Measurements on BiSBr (Pnma) find a smallest direct gap of 2.03 eV (film, photothermal deflection spectroscopy). We ran HSE06 hybrid DFT on demicheleite-(Br) (bismuth sulfide bromide) and found that its theoretical E$_g$^dir is 2.78 eV.
When CsHgBr$_3$ (space group P6$_3$/mmc, hexagonal) is calculated with r²SCAN+rVV10, the ρ is 5.56 g cm⁻³ and the E$_{coh}$ is 2.37 eV atom⁻¹.
We ran r2SCAN meta-GGA on NaCo2InS4 (sodium cobalt indium sulfide) (space group No. 164) and found that its mean atomic volume is 19.7 Å³/atom.
We ran r2SCAN meta-GGA on neptunium dodecaboride (space group Fm-3m, cubic) and found that its theoretical energy gap is 0.00 eV.